Calculated properties

1. Ca3PbF8 (space group Pm-3m): rMS-RPBEl conduction-band effective mass 1.11 m_e
2. SrMgZn2F8 (space group Cmmm), biaxially strained by +2.4% in the (001) plane: DFT (r2SCAN) lowest zone-center optical phonon frequency (negative if imaginary) 54.07 cm^-1, mean electronic dielectric constant ε∞ 2.176, direction-averaged n(0) 1.475
3. ZnAlBO4 (space group I-4), biaxially strained by -0.8% in the (001) plane: HSE06+BSE Eb^exc of the direct-exciton ground state 0.594 eV, E_opt (first bright exciton) 5.862 eV, 589 nm refractive index with excitonic contributions included 1.775
4. Sc3PdN (space group I4/mcm): DFT (r2SCAN) theoretical density 5.106 g cm⁻³, average nearest-neighbor distance 2.323 Å, lattice parameter a 6.153 Å, cell length c 8.772 Å, N-site bond length averaged over the 6 nearest neighbours 2.217 Å
5. KAg2 (space group Imma): hybrid DFT (HSE06) E_f 0.1 eV atom⁻¹
6. KIn4 (space group I4/mmm): DFT (PBEsol) intrinsic resistivity at 300 K 19 μΩ-cm
7. R-phase BFO, biaxially strained by +1% in the (10-10) plane: DFT (LDA) maximum site-projected spin moment 3.846 μB; vs experimental value: BiFeO3 (R3c): ordered moment = 3.9 μB (for Fe, give or take 0.2, including the spin that spreads onto neighbouring oxygen, at 5 K, by inelastic neutron scattering, on a single crystal)
8. wurtzite HgSe (space group P63mc): DFT (r2SCAN) lowest zone-center optical phonon frequency (negative if imaginary) 18.48 cm^-1